Calculated properties

According to r2SCAN, the tantalum niobium carbide TaNb₂C₃ in C2/m, #12 has a V/N of 11.2 Å^3/atom.
According to r2SCAN+U, Co₂IBr₃ in P222₁, #17 has a V/N of 33.1 Å^3/atom.
At the r2SCAN+rVV10 level, IrO(AsO₄) in P2₁2₁2₁, #19 shows a V/N of 13.2 Å^3/atom.
At the r2SCAN+rVV10 level, the zirconium tantalum oxide ZrTa₂O₇ in P2₁/c, #14 shows a V/N of 11.8 Å^3/atom.
According to r2SCAN, the potassium silver tin fluoride K₄Ag₃SnF₁₄ in R3̄m, #166 has a V/N of 17.0 Å^3/atom.
According to r2SCAN, Mn3GeC in Pm-3m (no spin) has a V/N of 10.5 Å^3/atom. Experiment gives Mn3GeC (I4/mcm) a volume of 11.68 Å³/atom (diffraction).
At the r2SCAN+rVV10 level, the bismuth tin oxide Bi₂Sn₂O₅ in P2₁, #4 shows a V/N of 16.6 Å^3/atom.
According to r2SCAN+rVV10, the cobalt platinum gallium telluride CoPtGa₂Te₆ in R3, #146 has a V/N of 25.8 Å^3/atom.
According to r2SCAN+rVV10, NiCoMnMo₄B₇N₇SeS₇Cl₆ in P3, #143 has a V/N of 16.0 Å^3/atom.
At the r2SCAN level, Zr₂Co₃Al intermetallic in R3̄m, #166 (non-spin-polarized) shows a V/N of 14.2 Å^3/atom.
At the r2SCAN+U level, the magnesium molybdenum oxide Mg₄Mo₂O₉ in C2/c, #15 shows a V/N of 10.6 Å^3/atom.
At the r2SCAN+U+rVV10 level, Bi2FePdO6 in P-1 shows a V/N of 12.7 Å^3/atom.